crystal & symmetry & case & experiment & theory & remark & result \\
\hline
HfZrMn$_3$Ge$_4$ & Fmm2 & - & - & GGA-PBEsol & - & density of states within about 0.2 eV of the Fermi energy 0.434 states/eV per atom; spin polarization near E$_F$ 6.42 %; maximum local spin moment 2.041 μ_B \\
CoPt & P$\bar{3}$m1 & biaxially strained by +1% in the (0001) plane & unstrained CoPt (P4/mmm): ordered moment 1.7 μB (powder, for Co, neutron diffraction) & LAK & - & density of states within about 0.2 eV of the Fermi energy 0.693 states/eV per atom; ⟨v$_F$⟩ 4.642 10⁵ m/s; spin polarization near E$_F$ -49.93 %; maximum local spin moment 2.159 μ_B; strain energy 3.201 meV atom⁻¹; mean in-plane stress σ$_∥$ (positive = tensile) 3.466 GPa \\
Ag8Si & I4/mmm & - & - & vdW-DF & doubtful: the k-mesh, or the interpolation on it, may be too coarse & density of states within about 0.2 eV of the Fermi energy 0.253 states/eV per atom \\
CaPdAl$_6$ & P4/mmm & - & - & HSE12s & - & density of states within about 0.2 eV of the Fermi energy 0.248 states/eV per atom \\
TaSnSe$_2$ & P6$_3$/mmc & - & - & GGA-PBEsol & - & density of states within about 0.2 eV of the Fermi energy 0.358 states/eV per atom; isotropic shear modulus μ (Hill approximation) 26.52 GPa; Hill-averaged Young's modulus 70.63 GPa; elastic stiffness coefficient c$_{11}$ 139.7 GPa; elastic stiffness coefficient c$_{12}$ 37.60 GPa; elastic stiffness coefficient c$_{13}$ 24.97 GPa \\
Lu$_5$BiTe$_4$ & Immm & fixed Lu$_5$BiSe$_4$ cell & - & r²SCAN & doubtful & density of states within about 0.2 eV of the Fermi energy 0.372 states/eV per atom \\
TiAg & P4/mmm & - & - & r²SCAN & - & density of states within about 0.2 eV of the Fermi energy 1.224 states/eV per atom; ⟨v$_F$⟩ 3.920 10⁵ m/s; elastic stiffness coefficient c$_{11}$ 127.8 GPa; elastic stiffness coefficient c$_{12}$ 134.7 GPa; elastic stiffness coefficient c$_{13}$ 98.12 GPa; elastic stiffness coefficient c$_{33}$ 179.4 GPa \\
MnP-type NiSi & Pnma & - & - & MS1 & - & density of states within about 0.2 eV of the Fermi energy 0.265 states/eV per atom \\
Ru2NiAl3 & P4/mmm & +1.6% uniaxial strain along [001] & - & HSE & - & density of states within about 0.2 eV of the Fermi energy 0.271 states/eV per atom \\
BiTaSe$_4$ & C2/m & - & - & BEEF-vdW & - & density of states within about 0.2 eV of the Fermi energy 0.188 states/eV per atom \\
BaIrPb & P4/nmm & P = 8 GPa & - & GGA-PBEsol & - & density of states within about 0.2 eV of the Fermi energy 0.672 states/eV per atom \\
MoPt2 & Immm & - & - & r2SCAN+SOC & - & density of states within about 0.2 eV of the Fermi energy 0.598 states/eV per atom; ⟨v$_F$⟩ 5.212 10⁵ m/s \\